Simulation summary

osmium monosilicide [F4̄3m, #216] / HSE06+D3 / theoretical min. direct gap: 0.34 eV / theoretical Eg^SOC: 0.00 eV / density: 10.00 g cm⁻³ / energy relative to the most stable decomposition products: 1366 meV/atom; vs experiment: OsSi (FeSi type, P213): density = 13.71 g/cm³; OsSi (P213): band gap = 0.34 eV (direct); OsSi (cubic, P213): band gap = 0.34 eV
Nb2 O15 Sr4 Ti3 [R3̄m, #166] / r2SCAN / theoretical min. direct gap: 2.18 eV
ordered K₂SnSbBr₀.₅Cl₀.₅ [R3m, #160] / HSE06+D3 / theoretical min. direct gap: 1.74 eV / density: 3.77 g cm⁻³ / energy relative to the most stable decomposition products: 14 meV/atom
Co3 Te4 Zn1 [P4̄3m, #215] / r2SCAN / theoretical min. direct gap: 0.91 eV
Mg3Sb2Se6 [C2/m] / HSE06 / theoretical min. direct gap: 1.22 eV / theoretical Eg^SOC: 0.95 eV
TlCrSnS4 [Pm] / HSE06 / theoretical min. direct gap: 2.07 eV
As1 Au3 S3 [R3c, #161] / HSE06 / theoretical min. direct gap: 2.52 eV
Cd1 O11 V4 [C2/m, #12] / HSE06 / theoretical min. direct gap: 3.65 eV
ordered ZnSe₀.₇₅S₀.₂₅ [P4̄3m, #215] / HSE06 / theoretical min. direct gap: 2.64 eV
CsAg3Hg2SnAs4Te2Se10 [P1] / HSE06 / theoretical min. direct gap: 1.27 eV / theoretical Eg^SOC: 1.23 eV
Ag2MgGeS4 [I-4] / HSE06 / theoretical min. direct gap: 2.43 eV
Cd1 In1 P1 S1 [Pmm2, #25] / HSE06 / theoretical min. direct gap: 1.16 eV
calcium pyrovanadate [P1̄, #2] / HSE06 / theoretical min. direct gap: 4.71 eV / density: 3.34 g cm⁻³ / energy relative to the most stable decomposition products: -38 meV/atom; vs experiment: band gap = 2.67 eV (powder, UV-visible absorption edge)
Al2 F2 O4 Si1 [P4₂/mnm, #136] / HSE06 / theoretical min. direct gap: 7.78 eV
ordered KTa₀.₅Nb₀.₅O₃ [R3m, #160] / HSE06 / theoretical min. direct gap: 3.58 eV
F15 Hf2 Lu1 Zn2 [C222, #21] / PBE0 / theoretical min. direct gap: 9.53 eV / density: 4.46 g cm⁻³ / energy relative to the most stable decomposition products: 18 meV/atom
As1 Cd2 I1 [Pmn2₁, #31] / HSE06 / theoretical min. direct gap: 0.52 eV / theoretical Eg^SOC: 0.51 eV
rock-salt lead telluride [Fm3̄m, #225] / HSE06 / theoretical min. direct gap: 1.16 eV; vs experiment: smallest direct gap = 0.32 eV (rocksalt, 300 K, direct)
Be3SiAs2Te2 [P-4m2] / HSE06 / theoretical min. direct gap: 1.34 eV
Al2 Hf1 S4 [P3m1, #156] / HSE06 / theoretical min. direct gap: 2.14 eV
La1 Nb7 O19 [P321, #150] / HSE06 / theoretical min. direct gap: 3.83 eV / theoretical Eg^SOC: 3.59 eV / density: 5.39 g cm⁻³ / energy relative to the most stable decomposition products: 11 meV/atom
Al1 Ca1 Ga2 N3 O1 [P6₃mc, #186] / r2SCAN / theoretical min. direct gap: 3.03 eV
C3 Si1 [P6₃mc, #186] / HSE06 / theoretical min. direct gap: 2.24 eV
aluminum monosulfide [P2/m, #10] / HSE06 / theoretical min. direct gap: 2.60 eV